First-principles data

RuNiIr6 [Cmmm, No. 65] by GGA-PBEsol => volume per atom 13.6 A^3/atom
VGe2 (vanadium digermanide) [P6222, No. 180], (0001)-plane biaxial strain: +2% by r²SCAN => E_strained − E_unstrained 10.21 meV per atom, average in-plane stress (tensile positive) 5.715 GPa
PbInSb [P63mc, No. 186], in the unit cell of InSnSb by r²SCAN+rVV10 => near-Fermi-level density of states (DOS, window half-width ≈ 0.2 eV) 0.368 states/eV per atom
AlSCl [P21/m, No. 11] by DFT-LDA => volume per atom 22.2 A^3/atom
CuLuSb2 [P4/nmm, No. 129] by HSE => calculated band-gap energy 0.00 eV
MoPbF6 [P312, No. 149] by PBEsol+SOC => maximum local spin moment 1.653 μB, magnitude of the largest atomic orbital magnetic moment 0.237 μB
Hg3S2Se [I-4m2] by HSE (remark: doubtful: it includes the strain energy of another functional's geometry) => total energy with respect to the P-4m2 configuration with 22% unlike-atom pairs 0.669 meV per atom
C4H2N10O7 [Pc, No. 7], under 1.5 GPa pressure by r²SCAN+D3(BJ) => volume per atom 9.9 A^3/atom; vs experiment: C4H2N10O7 (Pc) at ambient pressure: volume = 10.80 Å³/atom (173 K, diffraction)